First-principles data

Calculations on inverse spinel cobalt ferrite in Imma, orthorhombic with HSEsol yield a K_0 of 209 GPa. Measurements on CoFe2O4 (Fd-3m) find a bulk modulus of 185.7 GPa.
With PBEsol, we obtain for wurtzite CdSe in P63mc a C33 of 82.0 GPa, a C44 of 12.9 GPa and a C66 of 14.3 GPa. Measurements on CdSe (P63mc) find a C33 of 84.3 GPa (hexagonal, single crystal, 298 K), a C44 of 13.15 GPa (wurtzite, single crystal, 298 K, adiabatic) and a C66 of 14.3 GPa.
With r2SCAN, we obtain for GdN (gadolinium(III) nitride) in Fm-3m, cubic a ΔE_f of -1.78 eV per atom. Measurements on it find a formation enthalpy of -331 kJ/mol (rock salt).
With r2SCANh, we obtain for Sn2SrSe4 in Fdd2, orthorhombic (remark: it relaxed far from the starting structure) a computed minimum vertical gap between the valence and conduction bands of 2.15 eV.